formula & space group & system & method & remark & result & measured \\
\hline
trigonal PtPBr & P3m1 & C-on-P substitution, 1 of 9 replaced & rev-vdW-DF2 & - & DOS within ~0.4 eV of E_F 0.324 states/eV per atom & - \\
Ge3Si3N8 & Pm & C substituting for N (site 3 of 8), 1 in 16 & HSE06@PBE & - & theoretical largest energy gap near the Fermi level 2.307 eV; theoretical E_LUMO − E_HOMO 2.029 eV; net magnetic moment of the simulation cell (spin only) 1 μB; maximum local spin moment 0.225 μB & - \\
orthorhombic NbW2Si6 & Fmmm & (001)-oriented surface, d_slab = 13.7 Å & PBEsol & - & DOS within ~0.2 eV of E_F 0.488 states/eV per atom & - \\
trigonal CdHgS2 & P3m1 & - & PW91 & - & mean atomic volume 26.8 Å3/atom & - \\
bcc tantalum metal & - & - & PBEsol & - & unit-cell edge length a 3.282 angstrom; D_calc 17.00 g/cm3; average nearest-neighbor distance 2.842 angstrom; Ta–neighbour distance averaged over the 8 closest atoms 2.842 angstrom & a = 3.3 Å (cubic), density = 16600 kg/m³ (at STP) \\
Na2MnCl4 & Pbam & - & PBEsol & - & unit-cell edge length a 6.885 angstrom; b 11.75 angstrom; lattice parameter c 3.806 angstrom & a = 6.93, b = 11.86, c = 3.86 Å (diffraction, on the paper's own axes) \\
trigonal AgSb2AlSe5 & P3m1 & - & rev-vdW-DF2 & - & DOS within ~0.2 eV of E_F 0.157 states/eV per atom & - \\
1T-tin(IV) selenide & - & two-dimensional crystal, 1-layer & HSE06 & - & electron affinity (EA) 5.08 eV & SnSe2 (P-3m1): electron affinity = 5.18 eV (n-type) \\
indium(III) nitride & - & (110) surface slab, about 8 Å thick, with scandium in place of the outermost indium & PBEsol & doubtful & E_vac − E_F 3.32 eV & - \\
hexagonal RuNiSi & P-62m & (10-10)-oriented surface, d_slab = 17.3 Å & r2SCAN & - & DOS within ~0.2 eV of E_F 0.967 states/eV per atom & - \\
Si3GeO8 & Cmmm & Bi substituting for Si (site 2 of 2), 1 in 6 & LDA & doubtful & net magnetic moment of the simulation cell (spin only) 0.351 μB; maximum local spin moment 0.058 μB & - \\
orthorhombic zirconium titanate & P2_12_12 & (010)-oriented surface, d_slab = 7.7 Å & PBEsol & - & electron affinity (EA) 3.73 eV & - \\
monoclinic TaWTi6C8 & P2/m & - & GFN1-xTB (tight binding) & - & bulk elastic modulus 280 GPa & - \\
trigonal PtCuAl3 & P3m1 & (11-20)-oriented surface, d_slab = 4.2 Å & PET-MAD-S 1.6 (machine-learned potential) & - & surface energy σ 1.43 J m-2 & - \\
trigonal GeSi3 & P3m1 & - & r2SCAN & - & heat of formation 0.02 eV per atom & - \\
rock-salt NbC & Fm-3m & (001) surface, 6.7 Å film & PBEsol & - & E_vac − E_F 3.59 eV & NbC (Fm-3m): work function = 3.8 eV \\